C3H5NO2SZn (P212121): theory against experiment

Volume: lab: 9.63 Å³/atom (150 K, diffraction) | calculated: r²SCAN+rVV10 9.32 Å³/atom